First-principles data

Compound	Space group	experiment	Method	Result
P4O6Se	P2_1/c	-	HSE06	calculated minimum vertical gap between the valence and conduction bands 4.13 eV; calculated electronic band gap Eg with SOC included 4.02 eV
Zn2HgTe2I2	P-4m2	-	HSE06	calculated minimum vertical gap between the valence and conduction bands 1.88 eV; calculated electronic band gap Eg with SOC included 1.58 eV
Sn3Ba3Si2O13	P-62m	-	HSE06	calculated minimum vertical gap between the valence and conduction bands 4.04 eV
Al3InSb4	P-43m	-	HSE06	calculated minimum vertical gap between the valence and conduction bands 1.51 eV; calculated electronic band gap Eg with SOC included 1.27 eV
CdTe2	Pnnm	-	HSE06	calculated minimum vertical gap between the valence and conduction bands 0.76 eV
Ga2Te5	P2_1/c	Ga2Te5 (I4/m): smallest direct gap = 1.36 eV (film, optical absorption corrected for scattering)	HSE06	calculated minimum vertical gap between the valence and conduction bands 1.55 eV
Rh2AlFe2LiO8	P4_32_12	-	r2SCAN+U	calculated minimum vertical gap between the valence and conduction bands 1.32 eV; calculated electronic band gap Eg with SOC included 1.31 eV
TaLuPbSrO6	P2_1	-	r²SCAN	calculated minimum vertical gap between the valence and conduction bands 4.13 eV
AlBaON	Pbca	-	HSE06	calculated minimum vertical gap between the valence and conduction bands 3.69 eV
Sn2Zn3P4Te	F222	-	HSE06	calculated minimum vertical gap between the valence and conduction bands 1.48 eV
Bi3AgBa5	P6_3/mcm	-	HSE06	calculated minimum vertical gap between the valence and conduction bands 0.24 eV
CsInTeO3Br2	P-1	-	HSE06	calculated minimum vertical gap between the valence and conduction bands 4.53 eV; calculated electronic band gap Eg with SOC included 4.28 eV; D_calc 4.31 g/cc; E_hull (compound itself excluded from the hull) 44 meV atom⁻¹
Au2TeI6	C2/c	-	HSE06	calculated minimum vertical gap between the valence and conduction bands 1.66 eV
Si2C5	Pna2_1	-	HSE06	calculated minimum vertical gap between the valence and conduction bands 0.92 eV
WTa2TiTl2O11	C2/c	-	HSE06	calculated minimum vertical gap between the valence and conduction bands 2.44 eV
B2AsP	I-42d	-	HSE06	calculated minimum vertical gap between the valence and conduction bands 2.05 eV